{"formula": "MnBaSb₂", "sg": "I4/mmm", "experiment": "volume 31.22 Å³/atom (diffraction)", "xc": "PBEsol", "remark": "not the ground state", "atomic volume [Å3/atom]": 28.7}
{"formula": "Pt₂TaSe₆", "sg": "C2/m", "xc": "r²SCAN+D3(BJ)", "enthalpy of formation [eV/atom]": -0.52}
{"formula": "GaIn₅N₆", "sg": "P3m1", "case": "-3% uniaxial strain along [11-20], other dimensions held", "xc": "r2SCAN", "computed band gap Eg [eV]": 0.16}
{"formula": "MnS2", "sg": "Fd-3m", "case": "spins alternating (001) planes", "xc": "r²SCAN+rVV10", "remark": "doubtful: it includes the strain energy of another functional's geometry", "energy difference ΔE with respect to the ferromagnetically initialised state [meV per Mn atom]": 50.19}
{"formula": "Pb₄IrPd₃La₂", "sg": "P4mm", "xc": "r2SCAN", "density of states N(E) averaged over approximately EF ± 0.2 eV [states/eV per atom]": 0.629}
{"formula": "GaLaSrO₄", "sg": "I4mm", "case": "-1.5% biaxial strain in the (100) plane, other dimensions held", "xc": "PBE", "E(ε) − E(0) [meV per atom]": 6.637, "mean biaxial stress (tension positive) [GPa]": -5.396}
{"formula": "Fe2Co2PdNi3", "sg": "Pmm2", "case": "+1.5% shear strain between [100] and [010]", "xc": "EAM (force field)", "E(ε) − E(0) [meV per atom]": 0.780, "σ_shear [GPa]": 1.419}
{"formula": "InNaF₄", "sg": "R3̄m", "xc": "PBE", "wavenumber of the lowest-lying optical phonon at the Brillouin zone centre (negative if imaginary) [cm^-1]": 119.7}